Simulation summary

In experiments on undoped AgAlO2 (R-3m), the optical gap is 3.6 eV (powder, diffuse reflectance). We ran DSH on a vanadium substitutional on Ag in 3R-silver aluminate (1 of 7 replaced) (remark: doubtful) and found that its computed largest eigenvalue gap in the neighborhood of the Fermi level is 1.211 eV.
When PdAuSn(1 1 0) surface in No. 107 (slab thickness = 12.5 Å) is calculated with r2SCAN+SOC, the mean density of states in a window of roughly ±0.2 eV centred on E$_F$ is 0.291 states/eV per atom.
We ran DFT (PBEsol) on a Ti substitutional on vanadium (Ti$_\text{V}$) in V$_2$Fe$_3$Si in No. 194 (1 of 12 replaced) and found that its lattice constant a is 4.637 Å, its unit-cell edge length c is 7.448 Å, its mean distance between the dopant and its 16 nearest neighbours is 2.749 Å and its volume change per atom is 0.568 %.
We ran DFT (r2SCAN) on Cs$_2$AuP in No. 63 and found that its bulk modulus is 19 GPa.
We ran r2SCAN+rVV10 on Hf$_2$MoPtSi$_2$(1 0 0) surface in No. 31 (slab thickness = 11.1 Å) and found that its workfunction is 4.1 eV.
When LiBeN(0 0 1) surface in No. 14 (slab thickness = 4.7 Å) is calculated with HISS, the ionization energy is 6.0 eV.
We ran DFT (PBEsol) on Re substituting for Au in NbAu2 in P6/mmm (5.56% Re) and found that its mean density of states in a window of roughly ±0.4 eV centred on E$_F$ is 0.442 states/eV per atom.
When a N substitutional on C (N$_\text{C}$) (next to 3 Si) in SnSi$_6$C$_7$ in No. 146 (N doping level: 14.3%) is calculated with HLE17, the computed largest eigenvalue gap in the neighborhood of the Fermi level is 2.420 eV and the computed E$_{LUMO}$ − E$_{HOMO}$ is 0.000 eV.
We ran hybrid DFT (HSE06) on a neutral vacancy on the Sr sublattice (V$_\text{Sr}$) in SrCuGa$_6$ in No. 123 (periodic cell with 32 atoms) and found that its mean density of states in a window of roughly ±0.4 eV centred on E$_F$ is 0.205 states/eV per atom.
We ran DFT (LDA) on Pt$_6$Pd$_5$Ga(0 0 1) surface in No. 71 (slab thickness = 5.8 Å) and found that its workfunction is 5.5 eV.
We ran DFT (r2SCAN) on Hg$_2$Zn$_2$S$_3$Se(0 1 0) surface in No. 8 (slab thickness = 8.0 Å) and found that its ionization energy is 6.1 eV.
We ran PET-OMAD-S (machine-learned potential) on Hg2SSe in I-42d (remark: without LO-TO splitting) and found that its ω$_{max}$(Γ) is 259 cm-1.
We ran DFT (PBEsol) on PtAuAg$_2$ in No. 12 (remark: without LO-TO splitting) and found that its ω$_{max}$(Γ) is 186 cm-1.
We ran DFT (PBEsol) on a neutral Ti antisite on the Ga site (Ti$_\text{Ga}$) in Ti$_2$Ru$_3$Ga in No. 164 (periodic cell with 36 atoms) and found that its mean density of states in a window of roughly ±0.4 eV centred on E$_F$ is 0.512 states/eV per atom.
We ran DFT (r2SCAN) on the (0001) surface of Pd3AuSn2Sb6 in R-3 (7.5 Å film) and found that its average nearest-neighbour interatomic distance is 2.684 Å, its z$_{max}$ − z$_{min}$ of the slab's atomic positions is 6.337 Å and its shortest interatomic distance is 2.633 Å.
We ran r2SCAN+rVV10 on Ni substituting for Ru in TaMoRu3Pt3 in P-6m2 (1 in 9) (remark: doubtful: it includes the strain energy of another functional's geometry) and found that its substitution energy E$_{sub}$ is 0.1 eV.
We ran DFT (r2SCAN) on a neutral N interstitial in YSc6GaN8 in Pmm2 (32-atom cell) and found that its maximum host-atom displacement Δr$_{max}$ is 0.447 Å.
We ran DFT (r2SCAN) on a neutral Pt vacancy (site 1 of 3) in Ca2Pt4ZnSi3 in P-4m2 (40-atom cell) and found that its mean density of states in a window of roughly ±0.4 eV centred on E$_F$ is 0.458 states/eV per atom.
When a neutral vacancy on the Ga sublattice (V$_\text{Ga}$) (6-fold site) in Ni$_6$ZnGa$_8$ in No. 148 (30-atom cell, μ$_i$ = μ$_i$(pure element)) is calculated with SCAN+rVV10 (remark: doubtful: it includes the strain energy of another functional's geometry), the energy of formation is 2.5 eV.
We ran DFT (PBEsol) on a neutral Zr-on-Co antisite (6-fold site) in Zr4Co7Ge6 in Im-3m (34-atom cell) and found that its mean density of states in a window of roughly ±0.4 eV centred on E$_F$ is 0.578 states/eV per atom.
When a S substitutional on N (S$_\text{N}$) (site 8 of 8) in ordered Sc$_{0.625}$In$_{0.375}$N in No. 99 (S doping level: 3.12%) is calculated with r2SCAN+D3(BJ)-ATM (remark: doubtful), the total magnetization of the cell is 0.111 μB and the highest spin moment of any atom is 0.018 μB.
We ran DFT (LDA) on UAuSn(11$\bar{2}$0) surface in No. 194 (slab thickness = 10.0 Å) and found that its magnetic moment per atom is 0.9 Bohr magnetons per atom.
We ran r2SCAN-L on neutral N in an interstitial position (N$_\text{i}$) in Mg$_3$La$_4$Ag in No. 123 (32-atom cell, μ$_i$ = μ$_i$(pure element)) (remark: doubtful: it includes the strain energy of another functional's geometry) and found that its energy of formation is -2.7 eV.
When a Ge substitutional on N (Ge$_\text{N}$) (next to 3 Al and 1 In) in ordered In$_{0.2}$Al$_{0.8}$N in No. 82 (1 of 20 replaced) is calculated with r2SCAN+D3(BJ)-ATM, the total magnetization of the cell is 1 μB and the highest spin moment of any atom is 0.231 μB.
We ran MACE-MPA-0 (machine-learned potential) on ordered RbI$_{1.75}$Cl$_{0.25}$ in No. 38 and found that its maximum zone-centre phonon frequency ω$_{max}$ of the modelled cell is 281.3 cm-1.
When CaMgGe(1 0 0) surface in No. 62 (slab thickness = 14.8 Å) is calculated with DFT (PBEsol), the E$_{surf}$ is 0.9 J m-2.
We ran hybrid DFT (HSE06) on Sr4Mg2Bi3P in Cm and found that its computed band gap is 0.9 eV.
When LaRhNiGa$_2$ in No. 129 is calculated with DFT (PBEsol) (remark: without LO-TO splitting), the ω$_{max}$(Γ) is 246 cm-1.
When a Cu substitutional on Fe (Cu$_\text{Fe}$) in Ta$_3$W$_2$Fe in No. 123 (1 of 4 replaced) is calculated with DFT (r2SCAN), the mean density of states in a window of roughly ±0.4 eV centred on E$_F$ is 0.717 states/eV per atom, the spin polarisation of the electronic states near the Fermi level is 13.62 %, the total magnetization of the cell is 2.067 μB and the highest spin moment of any atom is 1.754 μB.
We ran DFT (r2SCAN) on the (110) surface of MoCu4 in I4/mmm (5.4 Å film) and found that its mean density of states in a window of roughly ±0.2 eV centred on E$_F$ is 0.696 states/eV per atom.
Experiment gives InAs (F-43m) a band gap of 0.36 eV (zinc blende). We ran hybrid DFT (HSE06) on zinc-blende InAs in F-43m and found that its computed largest eigenvalue gap in the neighborhood of the Fermi level is 0.361 eV and its computed E$_{LUMO}$ − E$_{HOMO}$ is 0.361 eV.
When a Li substitutional on Cu (Li$_\text{Cu}$) in IrRhCuSi in No. 216 (1 of 8 replaced) is calculated with hybrid DFT (HSE06), the mean density of states in a window of roughly ±0.4 eV centred on E$_F$ is 0.236 states/eV per atom.